Relaxed structures from a DFT study of P on O's site in Nb2O5 (C2/c)

They can include metastable forms and reference structures, such as a clean host or a free molecule. Learned potentials proposed many of the starting structures, and made any amorphous part.

A periodic cell (Nb20O49P, charge +1), relaxed in r2SCAN with forces of up to 0.28 eV/Å left:
70
Lattice="6.3972 -7.3394 0.0298 -7.8231 -2.4465 5.3619 -4.9713 -7.3394 -5.4214" pbc="T T T"
Nb -3.461 -11.146 -4.069
P -5.333 -8.183 -4.076
Nb -3.638 -6.171 -4.109
Nb -0.601 -13.54 -3.993
O -1.867 -15.03 -3.35
O -1.827 -10.115 -3.337
O -4.588 -9.15 -3.061
O 2.06 -12.031 -2.853
O -7.112 -10.004 -2.61
O -0.739 -12.568 -2.467
O -0.683 -7.61 -2.509
O -3.292 -11.814 -2.035
O 3.163 -9.438 -2.03
O -3.247 -6.997 -2.033
Nb -4.264 -13.43 -1.393
Nb 2.136 -10.995 -1.353
O 0.342 -10.269 -1.355
Nb -7.828 -8.53 -1.397
Nb 2.165 -6.119 -1.355
Nb -1.413 -6.047 -1.409
O 0.379 -5.365 -1.357
O -6.032 -12.705 -1.334
Nb -1.439 -10.965 -1.336
O -6.023 -7.741 -1.301
Nb -4.25 -8.411 -1.127
O -2.487 -14.33 -0.695
O -8.831 -11.904 -0.727
O -2.453 -9.408 -0.688
O 3.982 -7.014 -0.651
O -2.376 -4.456 -0.704
O -5.012 -15.038 -0.268
O -4.972 -10.107 -0.284
O 1.425 -7.639 -0.215
O -4.921 -5.139 -0.145
O 1.447 -2.688 -0.111
O -7.767 -9.517 0.131
O -7.76 -14.472 0.19
O -1.466 -11.958 0.199
O -1.445 -7.023 0.158
O -1.083 -1.827 0.319
O -10.223 -10.144 0.602
O -3.83 -2.762 0.62
O -3.972 -12.618 0.685
O -3.968 -7.672 0.701
O 2.481 -5.284 0.684
O -6.779 -11.821 1.279
Nb -5.041 -11.091 1.272
Nb -8.575 -11.023 1.307
Nb -2.036 -8.55 1.327
O -6.777 -6.894 1.304
Nb -8.582 -6.193 1.298
O -0.344 -4.347 1.35
Nb -2.188 -3.783 1.341
O -0.325 -9.34 1.358
Nb 1.493 -8.572 1.353
Nb -5.047 -6.094 1.418
O -3.151 -10.126 1.948
O -9.614 -7.719 1.959
O -3.127 -5.258 2.038
O -5.661 -9.535 2.457
O 0.637 -7.038 2.486
O -5.684 -4.625 2.54
O -2.122 -7.609 2.877
O -8.541 -5.235 2.877
O -4.643 -7.01 3.373
O -4.666 -2.097 3.392
Nb -2.882 -10.905 3.777
O -1.098 -10.232 3.929
Nb -2.844 -6.109 4.1
Nb -5.687 -3.587 4.1

A periodic cell (Nb20O49P, charge +1, atomic moments summing to 1.7 μB), relaxed in r2SCAN with forces of up to 0.22 eV/Å left:
70
Lattice="6.3972 -7.3394 0.0298 -7.8231 -2.4465 5.3619 -4.9713 -7.3394 -5.4214" pbc="T T T"
Nb -3.473 -11.131 -4.068
P -5.329 -8.108 -4.066
Nb -3.592 -6.146 -4.078
Nb -0.653 -13.538 -4.023
O -1.852 -15.032 -3.344
O -1.835 -10.108 -3.34
O -4.585 -9.116 -3.065
O 2.063 -12.02 -2.848
O -7.117 -10.008 -2.603
O -0.721 -12.526 -2.466
O -0.688 -7.609 -2.505
O -3.301 -11.826 -2.032
O 3.162 -9.438 -2.036
O -3.236 -6.994 -2.005
Nb -4.277 -13.439 -1.39
O -6.045 -12.688 -1.362
Nb -1.42 -11.011 -1.356
Nb -7.821 -8.533 -1.383
Nb 2.178 -6.128 -1.368
Nb -1.409 -6.04 -1.393
Nb 2.123 -10.979 -1.34
O 0.356 -10.235 -1.336
O -6.023 -7.767 -1.288
O 0.382 -5.377 -1.344
Nb -4.226 -8.424 -1.119
O -2.482 -14.33 -0.693
O -8.833 -11.918 -0.726
O -2.466 -9.43 -0.697
O 3.952 -7.025 -0.674
O -2.373 -4.448 -0.7
O -5.02 -15.011 -0.26
O -4.981 -10.118 -0.292
O 1.417 -7.639 -0.216
O -4.917 -5.143 -0.148
O 1.445 -2.695 -0.123
O -7.773 -9.521 0.145
O -7.754 -14.483 0.181
O -1.468 -11.961 0.22
O -1.441 -7.028 0.17
O -1.077 -1.774 0.327
O -10.238 -10.15 0.588
O -3.832 -2.758 0.618
O -3.981 -12.626 0.688
O -3.965 -7.686 0.713
O 2.45 -5.284 0.688
O -6.787 -11.821 1.282
Nb -5.043 -11.094 1.266
Nb -8.582 -11.027 1.317
Nb -2.033 -8.567 1.312
Nb 1.487 -8.567 1.348
O -6.775 -6.906 1.314
Nb -8.57 -6.183 1.283
O -0.352 -4.33 1.347
Nb -2.191 -3.777 1.349
O -0.315 -9.351 1.356
Nb -5.047 -6.107 1.41
O -3.15 -10.138 1.956
O -9.592 -7.729 1.959
O -3.127 -5.261 2.033
O -5.671 -9.536 2.441
O 0.643 -7.044 2.48
O -5.675 -4.627 2.526
O -2.124 -7.621 2.865
O -8.547 -5.24 2.886
O -4.642 -7.007 3.364
O -4.66 -2.101 3.386
Nb -2.874 -10.932 3.779
O -1.083 -10.24 3.931
Nb -2.84 -6.117 4.091
Nb -5.679 -3.596 4.083

A periodic cell (Nb48O119P, charge +1), relaxed in r2SCAN:
168
Lattice="-12.7944 0 -0.0595 -3.5454 7.3394 -10.813 -3.5454 -7.3394 -10.813" pbc="T T T"
O -17.278 -0.345 -21.056
P -7.443 -0.823 -20.273
O -10.396 -0.343 -19.557
O -12.866 0.294 -19.13
O -15.631 -0.283 -18.756
O -18.199 0.334 -18.296
O -11.778 -2.103 -18.236
Nb -9.976 -1.161 -17.607
Nb -16.358 1.252 -17.631
Nb -12.796 1.269 -17.595
O -14.589 1.998 -17.584
O -8.161 -0.416 -17.471
Nb -6.387 -1.082 -17.324
O -17.379 -2.072 -16.95
O -10.999 0.36 -16.918
O -17.383 2.793 -16.946
O -7.095 -2.769 -16.456
O -13.499 -0.29 -16.442
O -7.1 2.174 -16.372
O -9.96 -2.181 -16.082
O -16.374 0.264 -16.085
O -9.943 2.716 -16.034
O -12.461 -2.831 -15.567
O -6.088 -0.346 -15.48
O -12.477 2.084 -15.538
O -8.852 -4.44 -14.891
Nb -10.642 -3.71 -14.901
Nb -7.073 -3.723 -14.876
O -15.25 -2.016 -14.897
Nb -17.004 -1.271 -14.878
Nb -13.456 -1.282 -14.916
Nb -10.678 1.183 -14.881
O -15.281 2.9 -14.899
Nb -17.061 3.613 -14.921
Nb -13.494 3.636 -14.885
O -8.884 0.457 -14.848
Nb -7.137 1.251 -14.805
O -5.273 -2.796 -14.22
O -11.687 -0.373 -14.229
O -5.28 2.083 -14.185
O -11.667 4.505 -14.224
O -14.188 -4.626 -13.758
O -14.218 0.265 -13.776
O -7.785 -2.167 -13.724
O -7.806 2.752 -13.675
O -14.162 5.154 -13.7
O -17.034 -5.168 -13.419
O -10.643 -2.73 -13.359
O -17.03 -0.275 -13.352
O -10.639 2.151 -13.337
O -17.041 4.57 -13.341
O -13.169 -2.099 -12.862
O -6.75 -4.546 -12.847
O -6.773 0.372 -12.795
O -13.166 2.783 -12.849
O -6.757 5.268 -12.843
Nb -4.957 6.252 -12.41
Nb -11.338 -6.074 -12.196
Nb -7.774 -6.084 -12.165
O -9.544 -5.343 -12.209
Nb -14.189 -3.642 -12.218
O -15.967 -2.926 -12.219
Nb -11.363 -1.208 -12.181
Nb -7.787 -1.203 -12.172
O -9.574 -0.48 -12.163
Nb -14.192 1.228 -12.239
O -15.97 1.978 -12.197
Nb -11.367 3.69 -12.18
O -9.571 4.434 -12.162
Nb -14.164 6.186 -12.175
Nb -4.97 -3.653 -12.142
Nb -4.964 1.269 -12.14
Nb -7.79 3.76 -12.133
O -12.399 -4.559 -11.531
O -5.981 -2.094 -11.493
O -12.393 0.35 -11.532
O -5.918 2.894 -11.489
O -12.351 5.236 -11.55
O -14.951 -5.25 -11.112
O -14.905 -0.303 -11.063
O -8.496 -2.745 -11.015
O -8.45 2.182 -10.983
O -14.887 4.665 -11.001
O -8.506 7.053 -11.04
O -11.264 -7.048 -10.661
O -11.379 -2.195 -10.655
O -4.909 -4.662 -10.629
O -4.974 0.295 -10.603
O -11.368 2.701 -10.641
O -4.622 5.517 -10.492
O -13.901 -2.846 -10.169
O -13.911 2.073 -10.188
O -7.389 4.588 -10.17
O -7.444 -5.277 -10.138
O -7.483 -0.377 -10.118
Nb -14.982 -6.179 -9.563
O -10.293 -4.45 -9.49
Nb -12.096 -3.759 -9.487
Nb -8.492 -3.759 -9.492
O -3.897 -2 -9.459
Nb -14.903 -1.288 -9.526
Nb -5.685 -1.286 -9.452
O -10.293 0.422 -9.489
Nb -12.069 1.148 -9.503
Nb -8.518 1.149 -9.474
O -3.896 3.004 -9.457
Nb -14.85 3.575 -9.522
Nb -5.735 3.575 -9.456
O -10.29 5.347 -9.482
Nb -12.067 6.118 -9.512
Nb -8.506 6.128 -9.468
Nb -5.603 -6.177 -9.418
O -13.105 -0.378 -8.86
O -13.143 -5.277 -8.842
O -6.688 -2.843 -8.811
O -6.677 2.075 -8.79
O -13.198 4.588 -8.81
O -3.171 5.518 -8.431
O -2.884 -4.662 -8.292
O -9.211 -2.194 -8.325
O -2.819 0.295 -8.318
O -9.219 2.703 -8.336
O -12.092 -2.746 -7.963
O -12.138 2.179 -7.993
O -5.701 4.668 -7.98
O -5.639 -5.249 -7.868
O -5.683 -0.302 -7.915
O -14.607 -2.095 -7.485
O -14.669 2.893 -7.488
O -8.19 -4.557 -7.448
O -8.195 0.351 -7.446
Nb -2.823 -3.654 -6.779
Nb -6.398 -3.642 -6.761
O -4.621 -2.926 -6.763
Nb -12.801 -1.204 -6.806
Nb -9.225 -1.209 -6.798
O -11.014 -0.48 -6.816
Nb -2.829 1.268 -6.779
O -4.617 1.978 -6.779
Nb -9.224 3.691 -6.798
Nb -12.801 3.759 -6.842
O -11.018 4.434 -6.815
Nb -6.396 1.23 -6.738
O -13.816 0.371 -6.184
O -7.42 -2.099 -6.116
O -7.419 2.786 -6.127
O -9.946 -2.727 -5.616
O -3.559 -0.276 -5.628
O -9.943 2.153 -5.639
O -12.802 -2.168 -5.255
O -12.781 2.75 -5.302
O -6.37 0.266 -5.202
O -2.521 -2.796 -4.7
O -8.901 -0.373 -4.748
O -2.513 2.083 -4.735
Nb -13.456 1.249 -4.173
O -5.338 -2.017 -4.084
Nb -7.133 -1.284 -4.063
Nb -3.584 -1.272 -4.103
O -11.707 0.453 -4.135
Nb -9.915 1.179 -4.096
O -1.709 -0.347 -3.441
O -8.11 2.081 -3.439
O -4.214 0.265 -2.896
O -7.089 -0.293 -2.535
O -9.59 0.359 -2.062
O -12.429 -0.417 -1.516
O -2.391 0.331 -0.681

A periodic cell (Nb20O49P, charge +1), relaxed in HSE06 with forces of up to 0.15 eV/Å left:
70
Lattice="6.3972 -7.3394 0.0298 -7.8231 -2.4465 5.3619 -4.9713 -7.3394 -5.4214" pbc="T T T"
Nb -3.463 -11.139 -4.077
P -5.327 -8.149 -4.073
Nb -3.636 -6.169 -4.076
Nb -0.604 -13.529 -4.022
O -1.868 -15.029 -3.334
O -1.83 -10.115 -3.345
O -4.594 -9.128 -3.039
O 2.12 -12.012 -2.772
O -7.144 -10.003 -2.638
O -0.754 -7.599 -2.583
O -0.746 -12.57 -2.538
O -3.297 -11.849 -2.06
O 3.187 -9.447 -2.009
O -3.274 -7.012 -2.012
Nb -4.256 -13.439 -1.372
Nb -1.456 -10.983 -1.369
O 0.337 -10.368 -1.351
Nb -7.849 -8.541 -1.401
Nb -1.427 -6.047 -1.414
O 0.37 -5.463 -1.366
O -6.032 -12.805 -1.336
Nb 2.156 -10.986 -1.327
O -6.026 -7.839 -1.266
Nb 2.175 -6.114 -1.342
Nb -4.252 -8.417 -1.124
O -2.491 -14.362 -0.68
O -8.817 -11.944 -0.725
O -2.47 -9.438 -0.705
O 4 -7.027 -0.675
O -2.371 -4.483 -0.683
O -4.998 -15.036 -0.187
O -4.94 -10.081 -0.186
O 1.483 -7.618 -0.146
O -4.899 -5.118 -0.086
O 1.472 -2.69 -0.076
O -7.798 -14.479 0.108
O -1.515 -11.97 0.115
O -7.81 -9.527 0.072
O -1.469 -7.044 0.09
O -1.08 -1.796 0.303
O -10.219 -10.159 0.58
O -3.829 -2.747 0.628
O -3.983 -12.592 0.69
O -3.982 -7.648 0.661
O 2.454 -5.247 0.666
O -6.774 -11.703 1.29
Nb -5.033 -11.084 1.306
Nb -8.618 -11.023 1.288
O -0.32 -9.227 1.346
Nb -2.036 -8.551 1.295
O -6.783 -6.774 1.303
Nb -8.611 -6.183 1.289
O -0.349 -4.268 1.349
Nb 1.537 -8.554 1.371
Nb -5.038 -6.087 1.411
Nb -2.189 -3.763 1.353
O -3.125 -10.103 1.991
O -9.592 -7.684 1.977
O -3.114 -5.223 2.032
O -5.633 -9.546 2.529
O 0.676 -7.06 2.569
O -5.627 -4.647 2.591
O -2.151 -7.591 2.783
O -8.575 -5.202 2.806
O -4.654 -7.038 3.352
O -4.674 -2.141 3.395
Nb -2.869 -10.895 3.78
O -1.08 -10.323 3.912
Nb -2.858 -6.126 4.072
Nb -5.664 -3.616 4.102

A periodic cell (Nb20O49P, charge +1, net moment 2 μB), relaxed in HSE06 with forces of up to 0.19 eV/Å left:
70
Lattice="6.3972 -7.3394 0.0298 -7.8231 -2.4465 5.3619 -4.9713 -7.3394 -5.4214" pbc="T T T"
Nb -0.679 -13.551 -4.059
Nb -3.471 -11.134 -4.087
P -5.391 -8.056 -4.051
Nb -3.551 -6.128 -4.047
O -1.868 -15.009 -3.325
O -1.854 -10.099 -3.348
O -4.609 -9.042 -3.046
O 2.123 -11.995 -2.772
O -7.149 -10.001 -2.631
O -0.756 -7.603 -2.581
O -0.724 -12.463 -2.51
O -3.329 -11.857 -2.061
O 3.193 -9.451 -2.017
O -3.247 -6.992 -1.984
Nb -4.248 -13.431 -1.377
Nb -1.386 -11.06 -1.418
Nb -7.814 -8.54 -1.374
Nb 2.186 -6.132 -1.368
Nb -1.42 -6.037 -1.386
O 0.375 -5.476 -1.358
O -6.043 -12.817 -1.346
Nb 2.147 -10.962 -1.319
O 0.376 -10.29 -1.315
O -6.024 -7.875 -1.216
Nb -4.197 -8.447 -1.139
O -2.491 -14.365 -0.682
O -8.816 -11.969 -0.728
O -2.49 -9.439 -0.705
O 3.95 -7.049 -0.716
O -2.364 -4.48 -0.673
O -5.006 -15.012 -0.163
O -4.951 -10.109 -0.196
O 1.467 -7.628 -0.134
O -4.899 -5.112 -0.09
O 1.479 -2.709 -0.097
O -7.809 -14.515 0.105
O -1.519 -11.972 0.128
O -7.827 -9.54 0.09
O -1.443 -7.047 0.106
O -1.059 -1.736 0.299
O -10.252 -10.165 0.578
O -3.818 -2.738 0.637
O -3.988 -12.607 0.689
O -3.975 -7.649 0.655
O 2.411 -5.27 0.677
O -6.788 -11.726 1.288
Nb -5.045 -11.094 1.298
Nb -8.623 -11.025 1.3
O -0.318 -9.252 1.349
Nb -2.037 -8.568 1.271
O -6.778 -6.781 1.304
Nb -8.597 -6.155 1.275
Nb 1.514 -8.562 1.374
Nb -5.035 -6.103 1.392
O -0.358 -4.243 1.355
Nb -2.199 -3.77 1.367
O -3.125 -10.112 1.996
O -9.559 -7.689 1.973
O -3.115 -5.234 2.038
O -5.657 -9.555 2.503
O 0.672 -7.08 2.576
O -5.62 -4.655 2.573
O -2.162 -7.605 2.767
O -8.57 -5.214 2.821
O -4.655 -7.048 3.347
O -4.665 -2.148 3.39
Nb -2.853 -10.903 3.776
O -1.059 -10.321 3.898
Nb -2.855 -6.142 4.066
Nb -5.655 -3.618 4.072

A periodic cell (Nb20O49P, charge +1), relaxed in DD-RSH-CAM:
70
Lattice="6.3972 -7.3394 0.0298 -7.8231 -2.4465 5.3619 -4.9713 -7.3394 -5.4214" pbc="T T T"
Nb -3.463 -11.141 -4.081
P -5.328 -8.139 -4.071
Nb -3.633 -6.156 -4.062
Nb -0.609 -13.516 -4.032
O -1.863 -15.038 -3.322
O -1.843 -10.114 -3.345
O -4.605 -9.091 -3.034
O 2.13 -12.013 -2.747
O -0.768 -12.558 -2.559
O -7.156 -10.003 -2.645
O -0.776 -7.597 -2.6
O -3.304 -11.864 -2.073
O 3.19 -9.454 -2.012
O -3.274 -7.012 -2.008
Nb -4.254 -13.45 -1.364
Nb -1.463 -10.987 -1.379
Nb -7.85 -8.554 -1.393
Nb -1.43 -6.049 -1.419
O 0.372 -5.506 -1.37
O -6.03 -12.843 -1.341
Nb 2.16 -10.988 -1.313
O 0.334 -10.403 -1.348
Nb 2.181 -6.128 -1.346
O -6.037 -7.876 -1.242
Nb -4.255 -8.409 -1.113
O -2.49 -14.372 -0.671
O -8.817 -11.963 -0.717
O -2.476 -9.443 -0.701
O 3.997 -7.029 -0.681
O -2.371 -4.495 -0.674
O -4.981 -15.03 -0.166
O -4.924 -10.076 -0.161
O 1.506 -7.617 -0.125
O -4.886 -5.104 -0.064
O 1.486 -2.685 -0.065
O -7.801 -14.49 0.081
O -1.537 -11.974 0.088
O -7.832 -9.544 0.065
O -1.479 -7.053 0.069
O -1.071 -1.758 0.304
O -10.222 -10.169 0.571
O -3.992 -7.632 0.642
O 2.436 -5.235 0.64
O -3.815 -2.741 0.63
O -3.987 -12.588 0.686
O -6.776 -11.677 1.285
Nb -5.04 -11.083 1.313
Nb -8.632 -11.019 1.282
O -0.313 -9.191 1.348
Nb -2.022 -8.541 1.276
O -6.789 -6.733 1.303
Nb -8.625 -6.168 1.284
O -0.35 -4.235 1.347
Nb 1.557 -8.548 1.384
Nb -5.048 -6.077 1.418
Nb -2.193 -3.767 1.359
O -3.106 -10.091 2.013
O -9.578 -7.668 1.992
O -3.107 -5.216 2.04
O -5.617 -9.564 2.543
O 0.698 -7.073 2.588
O -5.606 -4.659 2.607
O -2.161 -7.582 2.754
O -8.592 -5.192 2.789
O -4.655 -7.052 3.341
O -4.669 -2.153 3.394
Nb -2.864 -10.884 3.768
O -1.068 -10.356 3.894
Nb -2.861 -6.135 4.058
Nb -5.66 -3.621 4.103

A periodic cell (Nb20O49P, charge +1, net moment 2 μB), relaxed in DD-RSH-CAM with forces of up to 0.21 eV/Å left:
70
Lattice="6.3972 -7.3394 0.0298 -7.8231 -2.4465 5.3619 -4.9713 -7.3394 -5.4214" pbc="T T T"
Nb -3.494 -11.111 -4.074
P -5.36 -8.038 -4.061
Nb -3.462 -6.138 -4.06
Nb -0.782 -13.53 -4.044
O -1.892 -15.032 -3.315
O -1.859 -10.092 -3.349
O -4.622 -9.046 -3.047
O 2.162 -12.018 -2.753
O -0.743 -12.448 -2.564
O -7.163 -9.997 -2.643
O -0.767 -7.602 -2.606
O -3.318 -11.863 -2.066
O 3.2 -9.463 -2.012
O -3.235 -7.017 -1.989
Nb -4.258 -13.446 -1.365
Nb -1.42 -11.023 -1.41
Nb -7.831 -8.553 -1.382
Nb -1.421 -6.056 -1.386
Nb 2.188 -6.144 -1.363
O 0.374 -5.52 -1.358
O -6.047 -12.846 -1.344
Nb 2.16 -10.989 -1.322
O 0.367 -10.355 -1.331
O -6.031 -7.894 -1.233
Nb -4.22 -8.439 -1.145
O -2.48 -14.371 -0.672
O -8.816 -11.988 -0.716
O -2.492 -9.446 -0.716
O 3.937 -7.055 -0.708
O -2.358 -4.491 -0.667
O -4.923 -10.085 -0.169
O -4.986 -14.974 -0.148
O 1.479 -7.625 -0.112
O -4.875 -5.11 -0.071
O 1.473 -2.695 -0.078
O -7.834 -14.525 0.093
O -1.521 -11.969 0.096
O -7.828 -9.552 0.067
O -1.462 -7.059 0.096
O -1.061 -1.708 0.303
O -10.212 -10.181 0.555
O -3.98 -7.644 0.641
O -3.825 -2.739 0.633
O -3.974 -12.583 0.687
O 2.375 -5.251 0.667
O -6.766 -11.693 1.288
Nb -5.021 -11.081 1.306
Nb -8.605 -11.035 1.292
O -0.335 -9.219 1.348
Nb -2.057 -8.559 1.278
O -6.77 -6.733 1.302
Nb -8.585 -6.141 1.265
Nb 1.501 -8.575 1.375
Nb -5.018 -6.094 1.402
O -0.369 -4.209 1.354
Nb -2.212 -3.761 1.367
O -3.125 -10.097 2.012
O -9.517 -7.67 1.992
O -3.112 -5.222 2.045
O -5.644 -9.563 2.519
O 0.686 -7.089 2.598
O -5.601 -4.664 2.592
O -2.176 -7.595 2.754
O -8.581 -5.182 2.792
O -4.658 -7.06 3.34
O -4.672 -2.16 3.39
Nb -2.857 -10.912 3.79
O -1.059 -10.353 3.901
Nb -2.86 -6.157 4.073
Nb -5.657 -3.632 4.08
